Calculated properties

wurtzite H4NF by DFT (r2SCAN) → cell volume per atom 10.1 Å³ per atom; vs expt.: volume 10.17 Å³/atom (diffraction)